Formula & Space group & System & lab value & Theory & Remark & Result \\
\hline
NaCl-type barium sulfide & - & under biaxial strain of -0.5% in the (001) plane & unstrained BaS (rock salt, Fm-3m): band gap = 3.8 eV & GW (G₀W₀@PBE) & - & calculated band gap 3.53 eV \\
intermetallic CuAl₅ & P2/m, No. 10 & - & - & MACE-MPA-0 (machine-learned potential) & without LO-TO splitting & highest zone-center phonon frequency 300 cm⁻¹ \\
copper aluminum ditelluride & R3̄m, No. 166 & - & - & DFT-r2SCAN & - & bulk modulus 49 GPa \\
HfWMoC₃ (hafnium tungsten molybdenum carbide) & P3m1, No. 156 & - & - & DFT-PBEsol & without LO-TO splitting & highest zone-center phonon frequency 669 cm⁻¹ \\
1T-lithium titanium disulfide & - & - & volume = 16.03 Å³/atom (diffraction) & WC & - & volume 15.5 Å³ per atom \\
Li2ZrN2 & P-3m1 & +1.6% biaxial strain in the (0001) plane & - & DFT-r2SCAN & - & hole mass (harmonic mean over directions) 0.515 m_e; energy relative to the unstrained cell 6.362 meV/atom; mean in-plane stress, positive in tension 6.377 GPa \\
KAg₃Br₄ (potassium silver bromide) & Pm3̄m, No. 221 & - & - & DFT-PBEsol & - & hole mass (harmonic mean over directions) 0.625 m_e; shear modulus (Hill average) 10.76 GPa; Young's modulus (Hill average) 29.54 GPa; highest zone-centre vibration of the computed cell 235.4 cm⁻¹; Poisson's ratio (Hill average) 0.372; longitudinal speed of sound in a polycrystal 3.066 km/s \\
NbTiN2 & P-6m2 & - & - & MACE-MPA-0 (machine-learned potential) & - & shear modulus (Hill average) 176.2 GPa; Young's modulus (Hill average) 439.4 GPa; elastic constant C11 561.0 GPa; elastic constant C12 160.3 GPa; elastic constant C13 162.3 GPa; elastic constant C33 512.2 GPa \\
intermetallic PtAg & P4/mmm, No. 123 & - & - & DFT-PBEsol & - & resistivity at 300 K 6.5 μΩ cm \\
zinc silicon nitride & P3m1, No. 156 & under biaxial strain of +1% in the (101̄0) plane & - & DFT-PBEsol & - & lattice constant c 5.258 Å; density 4.775 g/cm³; mean distance to the nearest neighbour 1.782 Å; shortest distance from N to its first shell of neighbours 1.658 Å; longest distance from N to its first shell of neighbours 2.109 Å; strain normal to the (10-10) plane -0.651 % \\
intermetallic KSnBi & P6₃mc, No. 186 & - & - & DFT (LDA) & - & volume 35.7 Å³ per atom \\
2H-germanium carbide & - & - & - & TPSS & - & mean electron effective mass 0.33 electron masses \\
β-cobalt aluminide & - & - & - & DFT-r2SCAN & - & volume 11.3 Å³ per atom \\
InB3N4 & P-43m & -0.75% biaxial strain in the (001) plane & - & PBEsol on HSE06 bands + spin-orbit coupling & - & electron mobility at 300 K (mean over directions) 101.0 cm²/(V s); electron mobility at 300 K (in the strained plane, on average) 75.92 cm²/(V s); electron mobility at 300 K (normal to the strained plane) 151.0 cm²/(V s) \\
VN & P-62m & - & - & DFT-PBE & - & density of states within about 0.2 eV of the Fermi level 0.291 states/eV per atom \\
intermetallic AlWMoNi & F4̄3m, No. 216 & - & - & DFT-r2SCAN & - & volume 14.2 Å³ per atom \\